## ordered Sn0.25Ge0.75 [Imm2]
DFT-LDA results
computed band gap Eg: 0.00 eV

## Ag7Ge [Fm-3m]
DFT (r2SCAN) results
computed band gap Eg: 0.00 eV

## ordered Hg0.4Zn0.6Te [I-4m2]
rev-vdW-DF2 results
remark: doubtful: the gap is so narrow that the bands may be crossed or inverted
computed band gap Eg: 0.04 eV

## IrNi2Si4V2 [P3m1]
DFT-LDA results
computed band gap Eg: 0.00 eV

## chromium phosphide [I41md], cell parameters taken from VP
PBEsol+DMFT results
computed band gap Eg: 0.00 eV

## Al7P6Sb [Cm], under 2 GPa pressure
r2SCANh results
computed band gap Eg: 1.24 eV

## AsAuCs5P [R3m]
hybrid DFT (HSE06) results
computed band gap Eg: 1.45 eV

## NbO6ScSr2 [I4/m], cell parameters taken from Sr2FeNbO6
GW (G0W0@r2SCAN) results
computed band gap Eg: 4.96 eV

## ordered Ba0.75Ca0.25S [P4/mmm]
GW (G0W0@r2SCAN) results
computed band gap Eg: 3.58 eV

## Zr2TiWN4 [C2/m], -1% biaxial strain in the (100) plane
DFT (r2SCAN) results
computed band gap Eg: 0.00 eV

## α-O4Sr2V [I4/mmm], -0.75% equibiaxial strain in (001)
hybrid DFT (HSE06) results
computed band gap Eg: 0.00 eV
experiment: O4Sr2V (I4/mmm): band gap = 0.2 eV (film, optical conductivity)

## FeNb2O9Pb3 [P-3m1]
hybrid DFT (HSE06) results
remark: doubtful
computed band gap Eg: 0.65 eV

## cadmium iodide [R-3m]
evGW@r2SCAN results
computed band gap Eg: 3.96 eV
experiment: CdI2 (phase not stated): band gap = 3.1 eV (bulk)

## Co6MnRu5 [Cmmm], cell parameters taken from MnFe5Co6
DFT (PBEsol) results
computed band gap Eg: 0.00 eV

## Al2C3Zr2 [C2/m]
DFT (r2SCAN) results
computed band gap Eg: 0.00 eV

## Ga4ScTa2 [I4/mmm], -1.5% equibiaxial strain in (001)
LDA+SOC results
computed band gap Eg: 0.00 eV

## Sc2In2AlN5 [R3m], R3m order with 12% unlike pairs
hybrid DFT (HSE06) results
computed band gap Eg: 2.64 eV

## Al3Co2W [P-4m2]
SCAN results
computed band gap Eg: 0.00 eV

## CoIr2Zr [P4/mmm], -1.2% equibiaxial strain in (100)
hybrid DFT (HSE06) results
computed band gap Eg: 0.00 eV

## MgO2Sn [Imma], cell parameters taken from CdSnO2
HSE06+D3 results
computed band gap Eg: 2.57 eV

## F6In2MoNa [Fm-3m]
DFT-LDA results
computed band gap Eg: 0.41 eV

## cadmium aluminate [Imma], +4.5% equibiaxial strain in (001)
DSH results
computed band gap Eg: 4.85 eV

## ordered Ga0.5Al0.5P0.5As0.5 [Pmm2], under 3 GPa pressure
evGW0@r2SCAN results
computed band gap Eg: 1.88 eV

## MnP-type tungsten phosphide
hybrid DFT (HSE06) results
computed band gap Eg: 0.00 eV
experiment: band gap = 0 eV (a metal, no gap)